First-principles data

formula	space group	case	method	average volume per atom [Å3/atom]	measured
A15 Mo3Si	Pm-3n	-	GGA-PBEsol	14	volume = 14.61 Å³/atom (diffraction)
Föppl-structure LiO	-	+1.5% isotropic strain within the (0001) plane	r²SCAN	8	unstrained LiO (P63/mmc): volume = 8.47 Å³/atom (diffraction)
MoTaGe2Si2	Cm	-	GGA-PBEsol	15	-
LaAu	Cmcm	-	PET-OMat-S (machine-learned potential)	28	-